{"compound": "NiAs-type MnSb", "system": "FM spin arrangement", "method": "DFT-PBE", "D(E) averaged from about 0.4 eV below to about 0.4 eV above EF [states/eV per atom]": 0.692, "spin polarization ratio near the Fermi energy [%]": -16.61, "maximum site-projected spin moment [Bohr magnetons]": 3.125, "measured": "MnSb (P63/mmc): ordered moment 3.3 μB (powder, for Mn, 293 K, form factor extrapolated to H = 0, neutron diffraction)"}
{"compound": "zinc selenide ZnSe", "space_group": "Fm-3m, #225", "method": "revPBE", "D(E) averaged from about 0.2 eV below to about 0.2 eV above EF [states/eV per atom]": 0.275, "average vF [10⁵ m/s]": 4.496, "G_VRH [GPa]": 33.47, "E_Hill [GPa]": 85.89, "elastic modulus C11 [GPa]": 107.1, "elastic modulus C12 [GPa]": 45.39, "measured": "ZnSe (F-43m): shear modulus 29.1 GPa, Young's modulus 69 GPa"}
{"compound": "intermetallic TaWRu3Co3", "space_group": "P4mm, #99", "system": "+0.75% (001) biaxial strain", "method": "DFT-r2SCAN", "V/N [Å3/atom]": 13.1}
{"compound": "NbSe2Br2", "space_group": "C2/m, #12", "system": "+3.6% (001) biaxial strain", "method": "PBE+D3(BJ)", "lowest zone-center optical phonon frequency (negative if imaginary) [cm⁻¹]": 50.56}
{"compound": "rock-salt SnP", "space_group": "Fm-3m", "method": "PET-OMat-S (machine-learned potential)", "E_f [eV per atom]": 0.00}
{"compound": "GeS", "system": "isolated sheet", "method": "HSEsol", "calculated energy gap [eV]": 1.78}
{"compound": "GeSi3C6", "space_group": "R3m, #160", "system": "pressurized to 4 GPa", "method": "rev-vdW-DF2", "V/N [Å3/atom]": 9.8}
{"compound": "SnGeSiN4", "space_group": "Pm", "method": "DFT-PBEsol", "min. Ge–1NN distance [Å]": 1.813, "distance from Ge to its farthest first-shell neighbor [Å]": 1.885}
{"compound": "Mo4SSe7", "space_group": "Pm, #6", "system": "+2.4% [100] uniaxial strain", "method": "PBE+D3(BJ)", "lattice parameter a [Å]": 5.778, "unit cell dimension b [Å]": 3.244, "c [Å]": 12.60, "density [g cm⁻³]": 6.813, "avg. NN distance rNN [Å]": 2.497, "min. Se–1NN distance [Å]": 2.521}
{"compound": "CrSBr", "space_group": "Pmmn, #59", "system": "FM spin arrangement", "method": "LDA+U", "magnetic moment [Bohr magnetons per atom]": 1.00, "measured": "CrSBr (orthorhombic layered van der Waals, Pmmn): saturation moment per atom 0.9167 μB (single crystal, in a saturating field, magnetization)"}
{"compound": "α-BeO", "system": "+1% biaxial strain in (0001), no Poisson relaxation", "method": "DFT-PBEsol", "avg. NN distance rNN [Å]": 1.658, "min. Be–1NN distance [Å]": 1.658, "distance from Be to its farthest first-shell neighbor [Å]": 1.659}
{"compound": "magnesium manganese selenide MgMn2Se3", "space_group": "Cmcm, #63", "method": "PET-OMat-S (machine-learned potential)", "E_f [eV per atom]": -0.65}
{"compound": "indium scandium aluminum nitride InSc2AlN4", "space_group": "P-4m2, #115", "system": "+0.75% (001) biaxial strain", "method": "PET-MAD-S 1.6+D3(BJ) (machine-learned potential)", "energy difference ΔE with respect to the unstrained lattice [meV atom⁻¹]": 0.597, "mean in-plane stress (negative in compression) [GPa]": 0.927}
{"compound": "tantalum tungsten selenide TaW3Se8", "space_group": "Pmm2, #25", "system": "-1.5% (010) biaxial strain", "method": "PBE+D3(BJ)", "V/N [Å3/atom]": 19.7}
{"compound": "Mo2Si5C7", "space_group": "R3m, #160", "system": "pressurized to 8 GPa", "method": "rSCAN", "D(E) averaged from about 0.4 eV below to about 0.4 eV above EF [states/eV per atom]": 0.250}
{"compound": "barium lead tin oxide BaPbSn2O6", "space_group": "I-42m, #121", "system": "+3% biaxial strain in (001), no Poisson relaxation", "method": "DFT-PBE", "calculated energy gap [eV]": 0.83}
{"compound": "hafnium tantalum germanide HfTa2Ge6", "space_group": "C222, #21", "system": "-1% (100) biaxial strain", "method": "SCAN", "D(E) averaged from about 0.2 eV below to about 0.2 eV above EF [states/eV per atom]": 0.240}
{"compound": "NbWS2Se2", "space_group": "P3m1", "system": "-2.4% biaxial strain in the (0001) plane", "method": "GFN1-xTB (tight binding)", "V/N [Å3/atom]": 16.6}
{"compound": "Na6BiAs", "space_group": "P4/mmm", "method": "DFT-PBE", "remark": "doubtful", "elastic modulus C44 [GPa]": 21.53, "ν (Hill average)": 0.297, "isotropic aggregate VP [km s⁻¹]": 3.189, "polycrystalline transverse sound velocity [km s⁻¹]": 1.712, "Debye temperature from elastic wave velocities [K]": 192.7}
{"compound": "Hg7S2Se5", "space_group": "R3m", "method": "MACE-MPA-0 (machine-learned potential)", "compression modulus [GPa]": 41}
{"compound": "LiNbO2", "space_group": "P63/mmc", "system": "+0.5% biaxial strain in the (0001) plane", "method": "DFT-PBEsol", "calculated energy gap [eV]": 1.59}
{"compound": "strontium tin titanium oxide Sr2SnTiO6", "space_group": "Pmm2, #25", "method": "DFT-PBEsol", "remark": "doubtful", "me* [m_e]": 1.05}
{"compound": "FeAsO3", "space_group": "R3m, #160", "method": "SevenNet-l3i5 (machine-learned potential)", "remark": "not the ground state", "compression modulus [GPa]": 69}
{"compound": "aluminum gallium nitride AlGaN2", "space_group": "P3m1, #156", "system": "-1% [1-100] uniaxial strain", "method": "optB86b-vdW", "V/N [Å3/atom]": 11.0}